Computed values

Crystal; Symmetry; Functional; r2SCAN+SOC band gap [eV]; experimental value
Ba2InS5Sc; Cmc2_1; r2SCAN+SOC; 2.18; -
yttrium orthoborate; Cmcm; r2SCAN+SOC; 5.88; -
NaS3Tl; Cm; r2SCAN+SOC; 1.19; -
CsF4H5I2O6; P2_1/c; r2SCAN+SOC; 4.40; -
AgF12Ga3K2; R-3m; r2SCAN+SOC; 3.33; -
Ba3GeO5; P-43m; r2SCAN+SOC; 2.90; -
MgSbTl; Pnma; r2SCAN+SOC; 0.38; -
strontium orthogermanate; Pna2_1; r2SCAN+SOC; 4.45; -
SiTa2Te4; P2_1/c; r2SCAN+SOC; 0.09; -
AlBa2S5Sb; Pnma; r2SCAN+SOC; 2.79; band gap 2.57 eV (powder, 295 K, diffuse reflectance)
I4RbSnTl; I4mm; r2SCAN+SOC; 0.71; -
Cs2F6Pb; P-3m1; r2SCAN+SOC; 4.51; -
C16H14N4NiO6S4; P-1; r2SCAN+SOC; 1.06; -
B4H20K2MgN4; I4_1/a; r2SCAN+SOC; 5.37; -
C14H18Cl2N2O2Pd; P2_1/c; r2SCAN+SOC; 2.23; -
Na10CaSi12; I-43m; r2SCAN+SOC; 1.17; -
CaPbCr2O8; P-3m1; r2SCAN+SOC; 2.44; -
Ag2SSeSr; I4cm; r2SCAN+SOC; 1.27; -
C16H28Cl2N4NiO8; P-1; r2SCAN+SOC; 2.47; -
W3MoTe4Se4; P-6m2; r2SCAN+SOC; 0.15; -
BiLiO4Pd2; P4/nmm; r2SCAN+SOC; 0.60; -
Sr(SCN)2; C2/c; r2SCAN+SOC; 4.24; -
C16H19FO; P21; r2SCAN+SOC; 3.78; -
Cl3HgSc; R-3; r2SCAN+SOC; 1.02; -
selenium monosulfide; C2; r2SCAN+SOC; 1.51; -
C8H4N2; P2_1/c; r2SCAN+SOC; 3.40; -
aluminium tetraoxycarbide; Cmc2_1; r2SCAN+SOC; 4.34; -
Ba3TiSn2O9; P-3m1; r2SCAN+SOC; 3.30; -
CsH3LiNa; Cmcm; r2SCAN+SOC; 3.44; -
Cu2LaO4Y; P-3m1; r2SCAN+SOC; 2.83; -
AuC3NH5Cl; P2_1/m; r2SCAN+SOC; 3.49; -
AlGeO5Y; Pbam; r2SCAN+SOC; 4.83; -